Relaxed structures from a DFT study of As on Ga's site in GaP (F-43m)

They can include metastable forms and reference structures, such as a clean host or a free molecule. Learned potentials proposed many of the starting structures, and made any amorphous part.

A periodic cell (AsGa26P27, charge -2), relaxed in r2SCAN:
54
Lattice="-8.178 0 8.178 0 8.178 8.178 -8.178 8.178 0" pbc="T T T"
Ga -5.47 2.81 2.708
Ga -2.769 0.066 2.836
Ga -8.24 5.484 2.773
P -4.08 4.132 4.098
P -6.822 6.854 4.072
P -9.518 9.606 4.104
Ga -13.52 8.241 5.411
Ga -8.139 2.678 5.538
Ga -10.883 5.425 5.469
Ga -5.476 5.492 5.454
Ga -8.185 8.204 5.452
Ga -2.722 8.178 5.456
Ga -10.868 10.957 5.486
P -6.782 4.094 6.836
P -9.528 6.82 6.827
P -4.109 6.832 6.824
P -12.249 9.605 6.835
P -6.809 9.571 6.821
P -9.525 12.346 6.829
As -8.526 15.67 7.849
Ga -13.582 5.488 8.114
Ga -10.823 2.683 8.214
Ga -8.166 5.449 8.189
Ga -2.742 5.497 8.208
Ga -10.901 8.206 8.17
Ga -5.451 8.204 8.196
Ga -8.186 10.948 8.171
Ga -13.673 10.88 8.283
P -15.116 9.495 9.408
P -12.278 6.853 9.534
P -9.534 9.572 9.549
P -12.274 12.253 9.537
P -6.836 12.36 9.517
P -9.52 4.094 9.572
P -6.792 6.814 9.563
P -4.093 9.577 9.575
P -9.806 14.928 9.78
Ga -13.711 8.272 10.818
Ga -10.9 5.492 10.884
Ga -8.157 8.206 10.906
Ga -16.25 10.879 10.854
Ga -10.924 10.916 10.927
Ga -13.6 13.613 10.936
P -9.529 6.834 12.249
P -12.279 9.509 12.256
P -6.779 9.576 12.264
P -9.51 12.202 12.325
P -14.997 12.252 12.263
P -12.233 14.992 12.299
Ga -8.143 5.503 13.618
Ga -13.607 10.916 13.61
P -14.758 14.939 14.741
P -9.508 9.444 15.032
P -12.209 12.208 15.02
